crystal & symmetry & case & observed & method & remark & result \\
\hline
CuSe & No. 225 & - & CuSe (klockmannite (α), P63/mmc): density = 5.99 g/cm³ & r2SCAN & - & theoretical density 7.117 g/cm³; mean NN distance 2.552 Å; a-axis lattice constant 5.105 Å; minimum Cu–neighbor distance d$_{min}$ 2.552 Å \\
wurtzite GaP & No. 186 & - & GaP (P63mc): a = 3.842, c = 6.335 Å (nanostructure, synchrotron X-ray diffraction); GaP (cubic, F-43m): density = 4.138 g/cm³ (300 K) & LDA & - & theoretical density 4.280 g/cm³; mean NN distance 2.330 Å; a-axis lattice constant 3.796 Å; cell length c 6.262 Å; minimum Ga–neighbor distance d$_{min}$ 2.330 Å \\
ordered GaTe$_{0.25}$Se$_{0.5}$S$_{0.25}$ & No. 156 & -3.6% biaxial strain parallel to (0001), zero out-of-plane strain & - & HSE06@PBE & - & theoretical VBM–CBM gap 0.83 eV \\
Ga$_6$Se$_7$ & No. 11 & - & - & PBEsol & - & a-axis lattice constant 8.785 Å; b lattice parameter 3.825 Å; cell length c 16.59 Å; theoretical density 5.870 g/cm³; mean NN distance 2.545 Å; angle β between the conventional lattice vectors a and c 99.77 deg \\
CuAu-ordered Ga2AsSb & P-4m2 & - & GaAs0.5Sb0.5 (alloy, F-43m): band gap = 0.81 eV & HSE06 & - & theoretical E$_g$ (direct) 0.674 eV \\
HfZrAl & No. 46 & - & - & PBE & doubtful: it includes the strain energy of another functional's geometry & formation energy -0.26 eV per atom \\
PtPdSe$_2$S$_2$ & - & isolated sheet & - & PW91 & doubtful & IP 5.78 eV \\
B$_2$SbAs & No. 115 & - & - & GW (G₀W₀@PBE) & - & theoretical E$_g$ (direct) 1.361 eV \\
TiNbRu$_2$ & No. 123 & +1% (001) biaxial strain & - & revTPSS & - & D(E) averaged from about 0.2 eV below to about 0.2 eV above E$_F$ 0.843 states/eV per atom; average Fermi velocity 3.579 10⁵ m/s \\
TaS2 & R-3m & - & - & optB88-vdW & doubtful: it includes the strain energy of another functional's geometry & total energy per atom referenced to the 2H (trigonal prismatic) polymorph 20.09 meV/atom \\
W3Ag & P2/m & - & - & PBEsol & - & D(E) averaged from about 0.2 eV below to about 0.2 eV above E$_F$ 0.654 states/eV per atom; average Fermi velocity 3.760 10⁵ m/s \\
HfNiSi & F-43m & - & - & PET-OMat-S (machine-learned potential) & - & lowest Γ-point phonon frequency excluding acoustic modes (imaginary reported as negative) 241.4 cm⁻¹ \\
Gd2O2Te & I4/mmm & - & volume = 19.67 Å³/atom (diffraction) & PBE & - & average volume per atom 20.1 Å³ per atom \\
Mn$_3$NiN & No. 123 & uniaxial [110] strain of +1% & - & PBEsol & - & net magnetic moment μ 0.92 Bohr magnetons per atom \\
ordered Ga$_{0.75}$Al$_{0.25}$As$_{0.5}$Sb$_{0.5}$ & No. 25 & - & - & PBE+D3(BJ) & - & theoretical VBM–CBM gap 0.00 eV \\
Nb3Sb & Pm-3n & -3.6% biaxial strain in the (001) plane & unstrained Nb3Sb (Pm-3n): highest zone-centre phonon = 264.6 cm⁻¹ (single crystal, 33 K, Raman scattering) & LDA & without LO-TO splitting & highest-frequency Γ mode without LO–TO splitting 282 cm⁻¹ \\